crystal	symmetry	case	functional	remark	result	observed
Co-Pt-Ni compound CoPtNi	P3m1	uniaxial [112̄0] strain of +0.75%	GGA-PBEsol	-	magnetic moment per atom 0.9 Bohr magnetons per atom	-
Tl2O	-	sheet	DFT-LDA	-	electron affinity χ 4.3 eV	-
cadmium aluminum oxide CdAl₄O₇	C2/c	uniaxial [100] strain of +1.2%	r²SCAN	-	me* 0.42 m0	-
sodium lanthanum zirconium oxide NaLaZr₂O₆	Pmma	-	HSE06@PBE	-	calculated lowest direct band-gap energy E_dir 5.583 eV	-
Mo₄SSe₅Te₂	Pm	uniaxial [010] strain of -1.5%	PBE+D3(BJ)	-	lattice parameter a 5.751 Å; lattice constant b 3.261 Å; unit-cell parameter c 12.90 Å; mass per unit volume 7.313 g/cm³; ⟨dNN⟩ 2.522 Å; min. Se–1NN distance 2.521 Å	-
niobium sulfide NbS₂	P3̄m1	constrained to the PtS₂ lattice	GFN1-xTB (tight binding)	-	calculated bandgap energy 0.0 eV	unstrained NbS2 (P63/mmc): band gap 0 eV (a metal, no gap)
yttrium gallium nitride Y₂GaN₃	I4/mmm	constrained to the Y₂InN₃ lattice	GGA-PBEsol	-	⟨dNN⟩ 2.242 Å; mean distance d_avg of the 6 nearest atoms from the Ga site 2.353 Å	-
indium aluminum nitride In₃AlN₄	Pm	uniaxial [010] strain of -1.5%	PET-MAD-S 1.6 (machine-learned potential)	-	volume 14 A^3/atom	-
tin vanadium oxide Sn₃V₂O₈	-	sheet	GGA-PBE	-	me* 1.29 m0	-
titanium sulfide TiS₂	P3̄m1	under biaxial strain of +3% in the (0001) plane, other dimensions fixed	GFN1-xTB (tight binding)	doubtful: it relaxed to a cell whose proportions differ from the given one's by over 8%; without LO-TO splitting	ω_max(Γ) 297 1/cm	-
In₂SSe₂	P3̄m1	under biaxial strain of +2% in the (0001) plane, other dimensions fixed	HSE	-	calculated bandgap energy 0.8 eV	-
Al₄Te₂SeS	P3m1	constrained to the Ga₄Te₂SeS lattice	PBE+D3(BJ)	-	calculated bandgap energy 0.7 eV	-
GeSi₄C₅	R3m	-	PET-OMat-S (machine-learned potential)	-	Debye temperature from elastic wave velocities 1005 K	-
Mn-Fe-Pd-Ni compound MnFe₂PdNi₈	Pmmm	-	r²SCAN	-	electronic DOS in a window of about ±0.4 eV centered on the Fermi energy 0.528 states/eV per atom; spin polarisation near the Fermi level -45.26 %; largest local magnetic moment (spin contribution) 3.565 Bohr magnetons	-
ilmenite-type MnSnO₃	R3̄	ε_biax = +1.5% in the (0001) plane	LDA+U	-	largest local magnetic moment (spin contribution) 4.612 Bohr magnetons	-
Mo₄S₅Se₃	P3m1	ε_biax = -1.2% in the (0001) plane	GFN1-xTB (tight binding)	doubtful: it relaxed to a cell whose proportions differ from the given one's by over 8%	volume 18 A^3/atom	-
copper gallium bromide CuGaBr₄	P2/m	-	PET-OMAD-S+D3(BJ) (machine-learned potential)	-	G_VRH 11.37 GPa; Hill-averaged Young's modulus 30.10 GPa; VRH Poisson's ratio 0.324	-
B2PN	P-4m2	-1.6% biaxial strain in the (001) plane	r²SCAN	without LO-TO splitting	ω_max(Γ) 941 1/cm	-
InB5N6	Cm	-	rev-vdW-DF2	doubtful	harmonic average of the effective mass of holes over crystal directions 1.056 m0	-
AgMnZrO4	Imma	-	r²SCAN	-	calculated k-mesh bandgap (can be wider than the actual bandgap, values under 0.1 eV given as 0) 0.94 eV	-
hafnium titanium nitride HfTi₅N₆	C2/m	uniaxial [100] strain of -0.8%	GFN1-xTB (tight binding)	-	volume 9 A^3/atom	-
yttrium indium gallium oxide YIn₂GaO₆	R3	uniaxial [11̄00] strain of -1%	PET-OMat-S+D3(BJ) (machine-learned potential)	-	volume 12 A^3/atom	-
SrCaHf2O6	P4/mmm	-	DFT-LDA	-	mass per unit volume 7.232 g/cm³; ⟨dNN⟩ 2.195 Å; lattice parameter a 5.734 Å; unit-cell parameter c 4.054 Å; mean distance d_avg of the 6 nearest atoms from the Hf site 2.027 Å	-
CdHgS2	P-4m2	-	Stillinger-Weber (force field)	-	bulk modulus B 65 GPa	-
cesium gallium telluride CsGaTe₂	C2/c	-	GGA-PBEsol	-	harmonic average of the effective mass of holes over crystal directions 0.710 m0	-
Cs2PtAuH6	Fm-3m	-	revPBE	-	electronic DOS in a window of about ±0.2 eV centered on the Fermi energy 0.177 states/eV per atom	-
Mg17La2Co4	I-42m	-	GGA-PBE	-	volume 21 A^3/atom	-
Mn-Ni compound MnNi₃	Pmmm	-	GGA-PBEsol	-	magnetic moment per atom 1.3 Bohr magnetons per atom	MnNi3 (Cu3Au(L1_2) type, ordered, Pm-3m): saturation moment per atom 1.1 μB (extrapolated to 0 K, highest reported value)
SnGeSi	Cm	-0.8% biaxial strain in the (001) plane	GGA-PBE	-	longest Si–X distance (X = first-shell neighbor) 2.621 Å; lattice strain Δd/d0 of the (001) planes 0.478 %	-
cubic InN	-	ε_biax = +2% in the (111) plane	GFN1-xTB (tight binding)	-	min. optical phonon freq. at Γ (imag. as negative) 411.1 1/cm	-
silver selenide AgSe₃	P4/mmm	-	PBE+D4	-	volume 22 A^3/atom	-
hafnium zirconium oxide Hf₂ZrO₆	I4/mmm	pressure: 12 GPa	GGA-PBEsol	-	me* 0.83 m0	-